formula	symmetry	system	experiment	method	remark	result
InN	P-6m2	-	-	MS2	-	average DOS within approximately ±0.2 eV of the Fermi level 0.114 states/eV per atom
orthorhombic YbSi	Cmcm, #63	under uniaxial strain of -0.8% in the [100] direction	-	MACE-MPA-0 (machine-learned potential)	-	V/N 22.6 Å³/atom
2H-CuScO2	P63/mmc	-	-	PET-MAD-S 1.6 (machine-learned potential)	-	incompressibility 146 GPa
monoclinic Al4P2AsSb	Cm, #8	-	-	DFT-PBEsol	-	lowest zone-centre optic mode frequency (negative when imaginary) 59.64 cm-1
Mo4S3Se5	P3m1	+1.6% biaxial strain in the (0001) plane	-	PBE+D3(BJ)	-	V/N 19.3 Å³/atom
Mg3Zn2S5	Immm	-2% uniaxial strain along [010]	-	DFT-PBE	-	theoretical minimum vertical band gap 1.191 eV
CaLa2Se4	I-42d	-	-	DFT-PBEsol	-	theoretical band gap Eg 1.63 eV
rhombohedral Hf2Zr2N3	R3m, #160	-	-	DFT-PBE	-	average DOS within approximately ±0.2 eV of the Fermi level 0.645 states/eV per atom
cubic MgCd2	Fd-3m, #227	constrained to the MgZn2 lattice	-	DFT-PBE	-	average DOS within approximately ±0.2 eV of the Fermi level 0.200 states/eV per atom; Hill shear modulus 76.12 GPa; Hill-averaged Young's modulus 202.1 GPa; c11 259.9 GPa; c12 163.3 GPa; c44 103.3 GPa
trigonal In2GaSbN4	P3m1, #156	-	-	MACE-MPA-0 (machine-learned potential)	-	formation energy 0.13 eV atom⁻¹
Bi4Te3Se3	-	sheet	-	WC	-	conduction-band effective mass 0.09 mₑ
rhombohedral CdInAlO4	R3m, #160	biaxially strained by +1.6% in the (11-20) plane, cell otherwise fixed	-	revPBE+D3	doubtful	mh* (harmonic average over directions) 2.889 mₑ
hexagonal LaAgO2	P63/mmc, #194	pressurized to 5 GPa	-	DFT-PBE	doubtful	double refraction (ne − no) -0.066
rhombohedral TiVO3	R3c, #161	constrained to the CrVO3 lattice	-	hybrid DFT (HSE06)	-	theoretical band gap Eg 0.00 eV
θ-TaN	-	biaxially strained by -3% in the (0001) plane, cell otherwise fixed	-	DFT-PBEsol	-	mean nearest-neighbour distance 2.178 Å; min. N–1NN distance 2.178 Å; largest N–ligand distance in the first coordination shell 2.178 Å
trigonal PbBr2	P-3m1, #164	-	PbBr2 (Pnma): volume = 30.34 Å³/atom (diffraction)	rev-vdW-DF2	-	V/N 35.3 Å³/atom
tetragonal Pb2CdSeTe2	I4mm, #107	+1% biaxial strain parallel to (001)	-	DFT-PBE	-	V/N 32.0 Å³/atom
Pt4Pd	R-3m	-0.8% biaxial strain in the (0001) plane	-	PET-MAD-S 1.6 (machine-learned potential)	-	E(ε) − E(0) 1.427 meV atom⁻¹; average of the two in-plane principal stresses (tension taken as positive) -1.952 GPa
trigonal Rb2ZnNiCl6	P-3m1, #164	-	-	DFT (LDA)	-	net magnetic moment μ 0.20 μ_B/atom
tiemannite (HgSe)	-	+1.5% biaxial strain parallel to (001)	unstrained HgSe (F-43m): highest zone-centre phonon = 132 cm⁻¹ (far-infrared reflectivity)	DFT-PBEsol	without LO-TO splitting	highest optical phonon frequency at Γ 125 cm-1
trigonal TaNbCN	P3m1, #156	-2.4% biaxial strain parallel to (0001)	-	DFT-PBE	-	strain along the (0001) plane normal 2.237 %
Ni2SnSi	Pmm2	on the lattice of Ni2GeSi	-	DFT-PBE	-	average DOS within approximately ±0.2 eV of the Fermi level 0.286 states/eV per atom; avg. Fermi velocity vF 6.398 10⁵ m/s
NbSSe	-	atomically thin sheet	-	DFT-PBE	-	average DOS within approximately ±0.2 eV of the Fermi level 0.932 states/eV per atom; mean 2D Young's modulus 85.41 N/m
zinc-blende CdTe	F-43m	-3% biaxial strain in the (001) plane	-	Stillinger-Weber (force field)	-	E(ε) − E(0) 12.65 meV atom⁻¹; average of the two in-plane principal stresses (tension taken as positive) -2.039 GPa